{"compound": "Cu3Au-type PaIr3", "experiment": "volume = 16.57 Å³/atom (diffraction)", "method": "r2SCAN", "atomic volume [Å^3/atom]": 17}